{"compound": "Heusler Rh2CuSn", "space_group": "Fm-3m", "system": "+1.2% biaxial strain in the (001) plane", "method": "MACE-MPA-0 (machine-learned potential)", "energy relative to the unstrained structure [meV per atom]": 1.509, "mean in-plane normal stress in the tension-positive convention [GPa]": 1.420}
{"compound": "trigonal VPtSSe₃", "space_group": "No. 156", "system": "biaxially strained by +1.6% in the (0001) plane", "method": "DFT-LDA", "magnetization M [μB per atom]": 0.20}
{"compound": "spinel Co₃S₄", "system": "[001] axis strained uniaxially by +0.8%", "method": "RPBE", "cell volume per atom [A^3/atom]": 15.0, "measured": "unstrained Co3S4 (Fd-3m): volume 14.91 Å³/atom (diffraction)"}
{"compound": "rammelsbergite (NiAs₂)", "space_group": "No. 58", "method": "DFT (PBEsol)", "unit-cell parameter a [angstrom]": 4.733, "cell length b [angstrom]": 5.760, "c [angstrom]": 3.534, "mass per unit volume [g cm⁻³]": 7.188, "nearest-neighbor distance averaged over all atoms [angstrom]": 2.333, "shortest bond length from Ni to its first coordination sphere [angstrom]": 2.333, "measured": "a = 4.758, b = 5.795, c = 3.544 Å (on the paper's own axes), density 7.1 g/cm³ (rammelsbergite)"}
{"compound": "trigonal NbMoCN", "space_group": "No. 156", "method": "DFT (PBE)", "density of states within about 0.2 eV of the Fermi energy [states/eV per atom]": 0.190, "Fermi velocity averaged over the Fermi surface [10⁵ m/s]": 3.558}
{"compound": "hexagonal SiC", "space_group": "No. 194", "method": "MACE-MPA-0 (machine-learned potential)", "relative energy vs. the R3m polymorph [meV per atom]": 895.7}
{"compound": "orthorhombic Ca₂Ge", "system": "biaxially strained by -0.5% in the (001) plane", "method": "DFT (PBEsol)", "cell volume per atom [A^3/atom]": 26.8, "measured": "unstrained Ca2Ge (P63mc): volume 31.39 Å³/atom (diffraction)"}
{"compound": "orthorhombic ordered Ga₂S₁.₅Te₁.₅", "space_group": "No. 71", "method": "DFT (PBE)", "density of states within about 0.2 eV of the Fermi energy [states/eV per atom]": 0.458}
{"compound": "Zn2PBr", "system": "sheet", "method": "PW91+SOC", "computed minimum direct band gap [eV]": 0.281}
{"compound": "TaSi3C4", "space_group": "P3m1", "system": "+3% uniaxial strain along [11-20]", "method": "r2SCAN meta-GGA", "unit-cell parameter a [angstrom]": 3.148, "c [angstrom]": 21.05, "mass per unit volume [g cm⁻³]": 5.661, "nearest-neighbor distance averaged over all atoms [angstrom]": 1.928, "shortest bond length from Si to its first coordination sphere [angstrom]": 1.890, "maximum distance from Si to its first-shell neighbors [angstrom]": 1.941}
{"compound": "trigonal GaAl₂SbAs₂", "space_group": "No. 156", "method": "r2SCAN+rVV10", "cell volume per atom [A^3/atom]": 24.8}
{"compound": "rhombohedral V₂CoNiSi₈", "space_group": "No. 160", "method": "SevenNet-l3i5 (machine-learned potential)", "frequency of the lowest Γ-point optical mode (negative values denote imaginary frequencies) [1/cm]": 101.4}
{"compound": "wurtzite CuCl", "system": "biaxially strained by -1.5% in the (0001) plane", "method": "GFN1-xTB (tight binding)", "cell volume per atom [A^3/atom]": 20.6, "measured": "unstrained CuCl (P63mc): volume 21.25 Å³/atom (diffraction)"}
{"compound": "wurtzite CdS", "space_group": "No. 186", "method": "revPBE+D3(BJ)", "Voigt–Reuss–Hill shear modulus [GPa]": 11.97, "VRH-averaged elastic modulus E [GPa]": 33.59, "elastic tensor component C11 [GPa]": 74.66, "elastic tensor component C12 [GPa]": 52.71, "elastic tensor component C13 [GPa]": 45.50, "measured": "shear modulus 15 GPa, Young's modulus 42 GPa (hexagonal, polycrystal, 293 K), C11 83.1 GPa (single crystal, 298 K), C12 53.21 GPa (hexagonal, single crystal, 298 K), C13 45.67 GPa (wurtzite, single crystal, 300 K, adiabatic)"}
{"compound": "Y2In3N5", "space_group": "R-3m", "system": "on the lattice of Y2Sc3N5", "method": "DFT (PBEsol)", "average electron effective mass [m_e]": 0.18}
{"compound": "hexagonal MoSeTe", "space_group": "No. 186", "method": "rev-vdW-DF2", "cell volume per atom [A^3/atom]": 22.9}
{"compound": "HfWC", "space_group": "P3m1", "method": "PET-OMat-S (machine-learned potential)", "K_0 [GPa]": 219}
{"compound": "cubic SrRuO₃", "space_group": "No. 221", "system": "at 5 gigapascals", "method": "DFT (PBEsol)", "cell volume per atom [A^3/atom]": 11.6, "measured": "SrRuO3 (Pnma) at ambient pressure: volume 12.08 Å³/atom (diffraction)"}
{"compound": "cubic YSn₃", "space_group": "No. 225", "system": "at 1 gigapascals", "method": "PET-OMat-S (machine-learned potential)", "cell volume per atom [A^3/atom]": 27.5}
{"compound": "willemite-II Si3N4", "space_group": "I-43d", "method": "DFT (PBEsol)", "remark": "doubtful: the k-points may have missed a band edge, or a crossing of bands", "average electron effective mass [m_e]": 0.58, "measured": "Si3N4 (amorphous): electron mass 0.5 m_e (film, approximate value)"}
{"compound": "orthorhombic HfNbO₄", "space_group": "No. 59", "system": "biaxially strained by +1.5% in the (001) plane", "method": "r2SCAN+rVV10", "computed band-gap energy [eV]": 0.00}
{"compound": "HfCoSi", "space_group": "Pnma", "method": "DFT (PBE)", "formation enthalpy [eV per atom]": -0.85}
{"compound": "orthorhombic YAlN₂", "space_group": "No. 59", "method": "MACE-MPA-0 (machine-learned potential)", "formation enthalpy [eV per atom]": -1.27}
{"compound": "tetragonal PrFe₄B₄", "space_group": "No. 86", "method": "DFT (PBE)", "cell volume per atom [A^3/atom]": 10.6}
{"compound": "tetragonal MgAg₂SiS₄", "space_group": "No. 82", "system": "biaxially strained by +4.5% in the (001) plane", "method": "SevenNet-0 (machine-learned potential)", "cell volume per atom [A^3/atom]": 22.7}
{"compound": "rhombohedral Li₂NbAsO₆", "space_group": "No. 146", "method": "SevenNet-0 (machine-learned potential)", "Voigt–Reuss–Hill shear modulus [GPa]": 25.88, "VRH-averaged elastic modulus E [GPa]": 69.33, "elastic tensor component C11 [GPa]": 193.0, "elastic tensor component C12 [GPa]": 92.25, "elastic tensor component C13 [GPa]": 14.76, "elastic tensor component C33 [GPa]": 93.69}
{"compound": "cubic TiSiO₄", "space_group": "No. 216", "method": "DFT (PBEsol)", "frequency of the lowest Γ-point optical mode (negative values denote imaginary frequencies) [1/cm]": 18.85, "mean clamped-ion dielectric constant": 2.597, "long-wavelength index of refraction (isotropic average)": 1.612, "n_e − n_o": 0.000}
{"compound": "orthorhombic Fe₃Co₄Ni₅", "space_group": "No. 25", "system": "+3.6% shear, axes [001] and [010]", "method": "DFT (PBE)", "magnetization M [μB per atom]": 1.47}
{"compound": "Zr2NbHfSi4", "space_group": "Pm", "method": "SCAN", "formation enthalpy [eV per atom]": -0.82}
{"compound": "trigonal Cu₂InAlSe₄", "space_group": "No. 164", "system": "[112̄0] axis strained uniaxially by +0.75%", "method": "GLLB-SC", "average electron effective mass [m_e]": 0.16}
{"compound": "orthorhombic ordered Sc₀.₇₅Ga₀.₂₅N", "space_group": "No. 65", "method": "SevenNet-l3i5 (machine-learned potential)", "formation enthalpy [eV per atom]": -1.46}
{"compound": "tetragonal Mg₂CdGeO₄", "space_group": "No. 99", "method": "DFT-LDA", "remark": "doubtful", "m_h* (harmonic average over directions) [m_e]": 1.437}